Compound  Symmetry  System  lab value  Method  Volume [Å³/atom]
tetragonal Cu3PSe4  #121  -  Cu3PSe4 (Pmn21): volume 20.45 Å³/atom (diffraction)  HSE06  20.8
hexagonal intermetallic LuNi5  #191  -  volume 13.39 Å³/atom (diffraction)  PET-OMat-S (machine-learned potential)  13.2
tetragonal intermetallic MnFe2PdNi2  #99  -  -  PBEsol  11.9
monoclinic Pb3S2Te  #12  ordered Immm structure  -  PBEsol  28.3